{"formula": "Na2NiH4", "sg": "I4/mmm", "xc": "DFT (r2SCAN)", "site magnetic moment (max.) [Bohr magnetons]": 0.84, "saturation magnetization [T]": 0.00, "E(lowest non-FM order) − E(FM) [meV per magnetic atom]": -110}
{"formula": "NiZrGe2", "sg": "P4/nmm", "xc": "DFT (r2SCAN)", "remark": "the magnetic order is undecided", "site magnetic moment (max.) [Bohr magnetons]": 0.50, "saturation magnetization [T]": 0.11, "unsigned degree of spin polarisation at E_F [%]": 13, "E(lowest non-FM order) − E(FM) [meV per magnetic atom]": 1}
{"formula": "MnCaSi", "sg": "P4/nmm", "xc": "DFT (r2SCAN)", "site magnetic moment (max.) [Bohr magnetons]": 3.75, "saturation magnetization [T]": 0.00, "unsigned degree of spin polarisation at E_F [%]": 0.00, "E(lowest non-FM order) − E(FM) [meV per magnetic atom]": -300, "lab value": "ordered moment = 2.84 μB (powder, for Mn, neutron diffraction)"}
{"formula": "Ga3Mn5", "sg": "Cmmm", "xc": "DFT (r2SCAN)", "site magnetic moment (max.) [Bohr magnetons]": 3.54, "saturation magnetization [T]": 0.00, "unsigned degree of spin polarisation at E_F [%]": 0.00, "E(lowest non-FM order) − E(FM) [meV per magnetic atom]": -62}
{"formula": "MnRh4", "sg": "I4/m", "xc": "DFT (r2SCAN)", "site magnetic moment (max.) [Bohr magnetons]": 3.75, "saturation magnetization [T]": 0.00, "unsigned degree of spin polarisation at E_F [%]": 0.00, "E(lowest non-FM order) − E(FM) [meV per magnetic atom]": -98}
{"formula": "MoO5P", "sg": "P4/n", "xc": "r2SCAN+U+rVV10", "remark": "the magnetic order is undecided", "site magnetic moment (max.) [Bohr magnetons]": 0.43, "saturation magnetization [T]": 0.15, "E(lowest non-FM order) − E(FM) [meV per magnetic atom]": 0.0}
{"formula": "In31NbP32", "sg": "P-43m", "xc": "DFT (r2SCAN)", "remark": "the magnetic order is undecided", "site magnetic moment (max.) [Bohr magnetons]": 1.01, "saturation magnetization [T]": 0.01, "E(lowest non-FM order) − E(FM) [meV per magnetic atom]": -2}
{"formula": "Co23Rh24CdAs24", "sg": "Pm", "xc": "DFT (r2SCAN)", "remark": "the magnetic order is undecided", "site magnetic moment (max.) [Bohr magnetons]": 1.24, "saturation magnetization [T]": 0.21, "unsigned degree of spin polarisation at E_F [%]": 43, "E(lowest non-FM order) − E(FM) [meV per magnetic atom]": 3}
{"formula": "NiGeB2O6", "sg": "R-3", "xc": "DFT (r2SCAN)", "remark": "the magnetic order is undecided", "site magnetic moment (max.) [Bohr magnetons]": 1.70, "saturation magnetization [T]": 0.27, "E(lowest non-FM order) − E(FM) [meV per magnetic atom]": 0.0}
{"formula": "orthorhombic LaTiO3", "sg": "Pnma", "xc": "r2SCAN+U", "site magnetic moment (max.) [Bohr magnetons]": 0.65, "saturation magnetization [T]": 0.00, "E(lowest non-FM order) − E(FM) [meV per magnetic atom]": -7, "lab value": "ordered moment = 0.57 μB (orthorhombic perovskite, GdFeO3-type, for Ti, neutron powder diffraction); LaTiO3 (phase not stated): saturation moment per atom = 0.0014 μB (4.2 K, weak ferromagnet)"}
{"formula": "MnHfSb2", "sg": "P-3m1", "xc": "DFT-PBEsol", "site magnetic moment (max.) [Bohr magnetons]": 3.07, "saturation magnetization [T]": 0.44, "unsigned degree of spin polarisation at E_F [%]": 2, "E(lowest non-FM order) − E(FM) [meV per magnetic atom]": 9}
{"formula": "SnMn4Sr7Sb4O24", "sg": "P1", "xc": "hybrid DFT (HSE06)", "site magnetic moment (max.) [Bohr magnetons]": 3.30, "saturation magnetization [T]": 0.37, "E(lowest non-FM order) − E(FM) [meV per magnetic atom]": 2}
{"formula": "Al8Fe3", "sg": "C2/c", "xc": "DFT (r2SCAN)", "site magnetic moment (max.) [Bohr magnetons]": 1.18, "saturation magnetization [T]": 0.00, "unsigned degree of spin polarisation at E_F [%]": 0.00, "E(lowest non-FM order) − E(FM) [meV per magnetic atom]": -53}
{"formula": "mcbirneyite (V2Cu3O8)", "xc": "DFT (r2SCAN)", "site magnetic moment (max.) [Bohr magnetons]": 0.67, "saturation magnetization [T]": 0.00, "E(lowest non-FM order) − E(FM) [meV per magnetic atom]": -11}
{"formula": "Fe6U3Ge2", "sg": "Im-3m", "xc": "DFT (r2SCAN)", "site magnetic moment (max.) [Bohr magnetons]": 2.42, "saturation magnetization [T]": 0.31, "unsigned degree of spin polarisation at E_F [%]": 54}
{"formula": "GaRh6Mn5", "sg": "Cmmm", "xc": "DFT (r2SCAN)", "site magnetic moment (max.) [Bohr magnetons]": 3.93, "saturation magnetization [T]": 0.00, "unsigned degree of spin polarisation at E_F [%]": 0.00, "E(lowest non-FM order) − E(FM) [meV per magnetic atom]": -26}
{"formula": "Ni5S8", "sg": "F-43m", "xc": "DFT (r2SCAN)", "remark": "the magnetic order is undecided", "site magnetic moment (max.) [Bohr magnetons]": 0.18, "saturation magnetization [T]": 0.00, "unsigned degree of spin polarisation at E_F [%]": 8, "E(lowest non-FM order) − E(FM) [meV per magnetic atom]": 2}
{"formula": "Cu2CoSc8", "sg": "C2/m", "xc": "DFT (r2SCAN)", "site magnetic moment (max.) [Bohr magnetons]": 1.14, "saturation magnetization [T]": 0.04, "unsigned degree of spin polarisation at E_F [%]": 56, "E(lowest non-FM order) − E(FM) [meV per magnetic atom]": 15}
{"formula": "RhCd15O8Te8", "sg": "C2", "xc": "DFT (r2SCAN)", "site magnetic moment (max.) [Bohr magnetons]": 1.54, "saturation magnetization [T]": 0.00, "E(lowest non-FM order) − E(FM) [meV per magnetic atom]": -24}
{"formula": "CrSbSe4", "sg": "P2/m", "xc": "r2SCAN+rVV10", "remark": "the magnetic order is undecided", "site magnetic moment (max.) [Bohr magnetons]": 2.80, "saturation magnetization [T]": 0.00, "unsigned degree of spin polarisation at E_F [%]": 0.00, "E(lowest non-FM order) − E(FM) [meV per magnetic atom]": -3}
{"formula": "Ni9Hf2Mg", "sg": "P4/mmm", "xc": "DFT (r2SCAN)", "site magnetic moment (max.) [Bohr magnetons]": 0.55, "saturation magnetization [T]": 0.10, "unsigned degree of spin polarisation at E_F [%]": 71, "E(lowest non-FM order) − E(FM) [meV per magnetic atom]": 5}
{"formula": "Ba8Zn7MoC8O24F16", "sg": "Pm", "xc": "DFT (r2SCAN)", "remark": "the magnetic order is undecided", "site magnetic moment (max.) [Bohr magnetons]": 1.10, "saturation magnetization [T]": 0.03, "E(lowest non-FM order) − E(FM) [meV per magnetic atom]": 0.0}
{"formula": "orthorhombic perovskite VCaO3", "xc": "r2SCAN+U", "site magnetic moment (max.) [Bohr magnetons]": 0.75, "saturation magnetization [T]": 0.00, "E(lowest non-FM order) − E(FM) [meV per magnetic atom]": -35}
{"formula": "FeCo2", "sg": "I4/mmm", "xc": "DFT (r2SCAN)", "site magnetic moment (max.) [Bohr magnetons]": 2.99, "saturation magnetization [T]": 2.27, "unsigned degree of spin polarisation at E_F [%]": 57, "E(lowest non-FM order) − E(FM) [meV per magnetic atom]": 239}
{"formula": "LuCrO4", "sg": "I41/amd", "xc": "hybrid DFT (HSE06)", "site magnetic moment (max.) [Bohr magnetons]": 0.77, "saturation magnetization [T]": 0.00, "E(lowest non-FM order) − E(FM) [meV per magnetic atom]": -2}
{"formula": "Ba6AgO2", "sg": "C2/c", "xc": "r2SCAN+rVV10", "remark": "the magnetic order is undecided", "site magnetic moment (max.) [Bohr magnetons]": 0.04, "saturation magnetization [T]": 0.02, "unsigned degree of spin polarisation at E_F [%]": 12}
{"formula": "SnNiMgO4", "sg": "Imma", "xc": "DFT (r2SCAN)", "site magnetic moment (max.) [Bohr magnetons]": 1.65, "saturation magnetization [T]": 0.00, "E(lowest non-FM order) − E(FM) [meV per magnetic atom]": -5}
{"formula": "Gd3CuO6", "sg": "P-1", "xc": "r2SCAN+rVV10", "site magnetic moment (max.) [Bohr magnetons]": 6.85, "saturation magnetization [T]": 0.00, "E(lowest non-FM order) − E(FM) [meV per magnetic atom]": -4}
{"formula": "GaRh15Mn16Si16", "sg": "Cm", "xc": "DFT-PBEsol", "site magnetic moment (max.) [Bohr magnetons]": 3.18, "saturation magnetization [T]": 0.93, "unsigned degree of spin polarisation at E_F [%]": 31, "E(lowest non-FM order) − E(FM) [meV per magnetic atom]": 13}
{"formula": "La2NiOsO6", "sg": "R-3", "xc": "DFT (r2SCAN)", "site magnetic moment (max.) [Bohr magnetons]": 1.59, "saturation magnetization [T]": 0.00, "E(lowest non-FM order) − E(FM) [meV per magnetic atom]": -41}
{"formula": "Pb5Ni6Y3", "sg": "Immm", "xc": "DFT (r2SCAN)", "remark": "the magnetic order is undecided", "site magnetic moment (max.) [Bohr magnetons]": 0.31, "saturation magnetization [T]": 0.00, "unsigned degree of spin polarisation at E_F [%]": 0.00, "E(lowest non-FM order) − E(FM) [meV per magnetic atom]": -3}
{"formula": "AlLa2Te", "sg": "Cmcm", "xc": "r2SCAN+rVV10", "remark": "the magnetic order is undecided", "site magnetic moment (max.) [Bohr magnetons]": 0.06, "saturation magnetization [T]": 0.02, "unsigned degree of spin polarisation at E_F [%]": 13}